First-principles data

Crystal	Symmetry	Theory	Remark	K_0 [GPa]	observed
Sc₃AsS₃	P2₁/m, No. 11	GGA-PBEsol	-	81	-
Hg₂Mg₂S₃Se	R3m, No. 160	PET-OMAD-S (machine-learned potential)	-	54	-
InGaSeTe	R3m	r²SCAN+D3(BJ)	-	26	-
Sr8AuN4	R-3m	MACE-MPA-0 (machine-learned potential)	-	33	-
barium vanadium oxide (BaVO₃)	P2₁/m, No. 11	MACE-MPA-0 (machine-learned potential)	-	56	-
MgFe₂O₄ (magnesium ferrite)	Imma, No. 74	GGA-PBEsol	-	164	MgFe2O4 (spinel, Fd-3m): bulk modulus = 170.5 GPa (300 K, powder XRD equation of state)
Co-Cu compound Co₄Cu	R-3m, No. 166	EAM (force field)	-	161	-
manganese aluminum indium nitride (Mn₂AlInN)	P4/mmm, No. 123	SevenNet-l3i5 (machine-learned potential)	-	103	-
Ca-Pd-Pt-Zn compound Ca₄Pd₃PtZn₂	C2, No. 5	PET-OMat-S (machine-learned potential)	-	62	-
iron indium sulfide (Fe₂InS₂)	I4/mmm, No. 139	PET-OMat-S (machine-learned potential)	-	48	-
manganese tungsten boride (MnWB)	P4/mbm, No. 127	HSE06	doubtful	187	-
Co2NiCu2	R-3m	EAM (force field)	-	148	-